At the PET-MAD-S 1.6 (machine-learned potential) level, Ruddlesden-Popper Sr2SnO4 [I4/mmm] shows a volume of 14.9 Å³/atom.
At the PET-MAD-S 1.6 (machine-learned potential) level, PbSn4Te5 [I4/mmm] (+1% uniaxial strain along [100]) shows a volume of 33.2 Å³/atom.
At the SevenNet-0+D3(BJ) (machine-learned potential) level, BiSbTe3 [R3m] shows a volume of 32.4 Å³/atom.
According to r2SCAN, Pb2TeS [R-3m] (+1.5% biaxial strain in the (0001) plane) has a volume of 30.9 Å³/atom.
According to PET-OMAD-S (machine-learned potential), Ba2PbTiO6 [Pmm2] has a volume of 14.4 Å³/atom.
According to PBE, Na2LiNbO4 [P-6m2] has a volume of 13.0 Å³/atom.
At the PBEsol level, wurtzite MgTe ((10-10) biaxial strain, ε = +4.5%) shows a volume of 34.8 Å³/atom. Experimentally, unstrained MgTe (P63mc) has a volume of 32.42 Å³/atom (diffraction).
According to PBEsol, TiNbSi2 [Immm] ((001) biaxial strain, ε = +0.5%) has a volume of 14.9 Å³/atom.